Simulation summary

crystal  space group  system  experiment  theory  remark  result
tetragonal Co3Si5W  I-4m2, no. 119  +0.8% biaxial strain in the (001) plane  -  r²SCAN+rVV10  -  DOS near EF (about ±0.2 eV) 0.263 states/eV per atom; E_strain 1.526 meV atom⁻¹; average in-plane stress (σxx + σyy)/2 (tensile > 0) 2.529 GPa
monoclinic CN4OZr6  C2, no. 5  +3% biaxial strain in the (001) plane  -  SG4  -  DOS near EF (about ±0.4 eV) 0.317 states/eV per atom
monoclinic Ba4PPt  P2/m, no. 10  -  -  LDA  -  DOS near EF (about ±0.2 eV) 0.542 states/eV per atom
PdGaCl6  P-1  -  -  r²SCAN  -  DOS near EF (about ±0.2 eV) 0.633 states/eV per atom
monoclinic In3Ir4Sn3  P2/m, no. 10  -  -  r²SCAN  -  θD^el 261.9 K
tetragonal RuTa7  I4/mmm, no. 139  -  -  PET-OMat-S (machine-learned potential)  -  arithmetic mean of the Voigt and Reuss shear moduli 58.67 GPa; Hill-averaged Young's modulus 160.6 GPa; elastic stiffness constant C11 277.1 GPa; elastic stiffness constant C12 173.9 GPa; elastic stiffness constant C13 160.3 GPa; elastic stiffness constant C33 283.7 GPa
rhombohedral AgMg4Pd2Rh  R-3m, no. 166  -  -  HSE03  -  calculated band gap 0.00 eV
Nb4MnCrB4  P4/m  -  -  MACE-MPA-0 (machine-learned potential)  -  lowest zone-center optical phonon frequency (negative if imaginary) 143.3 1/cm
bromoform (CHBr3)  P63, no. 173  at 1.5 GPa  -  r²SCAN+D3(BJ)  without LO-TO splitting  highest phonon wavenumber at q = 0 (without LO–TO splitting) 3164 1/cm
triclinic C2Cl16Si6  P-1, no. 2  at 1.5 GPa  -  DD-RSH-CAM  -  calculated band gap 7.57 eV
BiSeBr  P21/m  on the lattice of BiSeI  BiSeBr (Pnma): smallest direct gap = 1.54 eV (film, room-temperature photoluminescence peak)  MVS  -  calculated lowest direct bandgap 2.455 eV
CsCl-type InPd  -  +1.5% biaxial strain in the (111) plane  -  r²SCAN  doubtful  E_strain 4.187 meV atom⁻¹